DFT results

## ordered Mg<sub>0.5</sub>Zn<sub>0.5</sub>Ni<sub>3</sub>N [Fm-3m]
DFT-r2SCAN results
V/N: 10.6 A^3/atom

## MnSrTeO<sub>6</sub> [P312]
Boltzmann equation in r2SCAN+U results
mean relative phonon linewidth at 300 K (r2SCAN+U): 0.9 %

## InYCa [P6<sub>3</sub>/mmc]
anisotropic Eliashberg theory in r2SCAN results
anisotropic Eliashberg Tc with the r2SCAN functional (incl. SOC correction, if any): 0.0 K

## Y4Ga2O [P21/m]
DFT-PBEsol results
calculated E<sub>g</sub>: 0.00 eV

## Th<sub>3</sub>BaAs<sub>4</sub>(0001) surface [R-3m]
r2SCAN+rVV10 results
vacuum work function: 2.01 eV

## Li2Ni3Zn4 [P-3m1]
DFT-r2SCAN results
ρ<sub>el</sub>-ph (T = 300 K, lowest-resistivity direction): 7.40 micro-ohm cm

## VTi<sub>2</sub>O<sub>4</sub> [Fdd2]
Boltzmann equation in the hybrid HSE06 results
relative weight of the Wigner coherence term in κ<sub>lat</sub> at 300 K (BTE with the HSE06 hybrid functional): 4.96 %
mean phonon Γ/ω (HSE06, 300 K): 1.4 %

## Cu<sub>2</sub>BaO<sub>2</sub> [I4<sub>1</sub>/amd]
DFT-r2SCAN results
calculated E<sub>g</sub>: 1.60 eV

## güggenite (MgCu<sub>2</sub>O<sub>3</sub>)
r2SCAN+U results
magnetization M: 0.00 μ_B/atom

## Ag<sub>4</sub>Mg<sub>2</sub>Sr [I4/mmm]
DFT-r2SCAN results
V/N: 21.3 A^3/atom

## BaSr<sub>2</sub>P<sub>2</sub>O<sub>8</sub> [R-3m]
DFT-r2SCAN results
average sound velocity v<sub>m</sub>: 3.36 km s⁻¹
fastest elastic wave speed in any crystal direction: 6.03 km s⁻¹
slowest speed of sound in any crystal direction: 2.48 km s⁻¹
Z<sub>ac</sub> (polycrystalline): 26.9 MRayl
Cahill–Watson–Pohl κ<sub>L</sub>,min at T = 300 K: 1.01 W/m·K

## ordered Mg<sub>0.5</sub>Cd<sub>0.5</sub>Se [Pmn2<sub>1</sub>], temperature: 300, mass of: Cd, mass: 65.4
Boltzmann equation in r2SCAN+rVV10, with Cd's mass set to 65.4 results
r2SCAN Boltzmann-transport lattice thermal conductivity κ<sub>lat</sub> at 300 K, averaged over x, y and z, with the mass of one element artificially changed: 6.83 W/m·K
r2SCAN Boltzmann-transport lattice thermal conductivity κ<sub>l</sub> along the best-conducting direction at 300 K after mass substitution on one element: 7.54 W/m·K
minimum over directions of the lattice thermal conductivity κ<sub>l</sub> at 300 K from r2SCAN Boltzmann transport with mass substitution on one element: 6.16 W/m·K
κ<sub>lat</sub> anisotropy ratio (max/min) at 300 K from the r2SCAN phonon BTE with mass substitution on a single element: 1.23
r2SCAN BTE isotope-pure κ<sub>ph</sub> at T = 300 K, averaged over directions, with one element assigned a different mass: 7.00 W/m·K
mean relative phonon linewidth at 300 K (BTE, r2SCAN, one element's mass changed): 1.30 %

## rhombohedral AlBiO<sub>3</sub> [R3c]
Boltzmann equation in the hybrid HSE06 results
relative weight of the Wigner coherence term in κ<sub>lat</sub> at 300 K (BTE with the HSE06 hybrid functional): 13.00 %
ratio of largest to smallest principal lattice thermal conductivity at 300 K from the phonon Boltzmann equation at the HSE06 level: 1.03
smallest eigenvalue of κ<sub>lat</sub> (HSE06, phonon BTE, T = 300 K): 4.31 W/m·K
average phonon linewidth as a percentage of frequency at 300 K from a BTE calculation at the HSE06 level: 4.00 %
orientation-averaged phonon thermal conductivity at 300 K calculated with the HSE06 hybrid functional: 4.36 W/m·K

## La2MgPdO6 [P21/c]
Slack's formula on r2SCAN's elastic constants results
lattice thermal conductivity at 300 K from the Slack model: 6.4 W/m·K

## Fe<sub>4</sub>CoBi<sub>5</sub>O<sub>15</sub> [P1]
r2SCAN+U results
calculated E<sub>g</sub>: 2.26 eV

## ordered CdTe<sub>0.25</sub>S<sub>0.75</sub>(210) surface [P-43m]
r2SCAN+rVV10 results
remark: perhaps lowered by a distortion
surface energy: 0.65 J/m^2

## MgCu<sub>2</sub>SiSe<sub>2</sub>S<sub>2</sub> [C2]
DFT-r2SCAN results
κ<sub>L</sub> along the highest-κ direction at 300 K (r2SCAN, BTE): 4.91 W/m·K
isotopically pure average lattice thermal conductivity at 300 K (r2SCAN, BTE): 4.54 W/m·K
fractional four-phonon contribution to the inverse lifetime of heat-carrying phonons at 300 K from Boltzmann transport theory at the r2SCAN level: 12.3 %
phonon mean free path at 50% cumulative lattice thermal conductivity at 300 K (BTE, r2SCAN): 132.3 nm
κ<sub>ph</sub>,a (300 K, r2SCAN BTE): 4.52 W/m·K
b-axis κ<sub>l</sub> at T = 300 K obtained by solving the BTE with the r²SCAN functional: 4.52 W/m·K

## orthorhombic Bi<sub>5</sub>O<sub>7</sub>I
DFT-HSE06 results
calculated E<sub>g</sub>: 3.74 eV
experiment: band gap 2.59 eV (orthorhombic, powder, UV-Vis diffuse reflectance)

## ordered Mg<sub>1.5</sub>Zn<sub>0.5</sub>Au(041) surface [Cmmm]
DFT-r2SCAN results
vacuum work function: 3.85 eV

## La10Si8O3 [P6/mmm]
DFT-r2SCAN results
heat of formation: -1.49 eV atom⁻¹

## Al<sub>5</sub>GaTi<sub>4</sub> [P4/m], spin-orbit: if heavy
r2SCAN with the coupling to phonons results
linear specific heat coefficient γ<sub>el</sub> (r2SCAN, incl. any SOC correction): 17.26 mJ/(mol K²)

## TaHo<sub>6</sub>O<sub>12</sub> [R-3]
r2SCAN with the gap of HSE06, with independent particles results
imaginary refractive index k of the film at 193 nm: 0.31
thin-film refractive index (n) at λ = 193 nm: 2.57

## PtHf<sub>6</sub>Sb<sub>2</sub> [P-62m]
DFT-r2SCAN results
heat of formation: -0.69 eV atom⁻¹

## ThGe<sub>2</sub> [Cmmm]
DFT-PBEsol results
bulk resistivity at room temperature: 39.6 micro-ohm cm